Calculated properties

CdZn<sub>3</sub>Te<sub>4</sub> [Amm2, No. 38] was studied in DFT (r2SCAN), where its ρ equals 5.631 g/cm^3, its avg. NN distance r<sub>NN</sub> equals 2.671 Å, its cell parameter a equals 4.395 Å, its cell length b equals 8.811 Å, its unit-cell edge length c equals 12.47 Å and its average distance d<sub>avg</sub> from Te to the 4 nearest atoms equals 2.698 Å.
MoAs2 [C2/m] was studied in MACE-MPA-0 (machine-learned potential), where its mean atomic volume equals 17.1 Å³ per atom. As measured, MoAs2 (C2) has a volume of 16.77 Å³/atom (diffraction).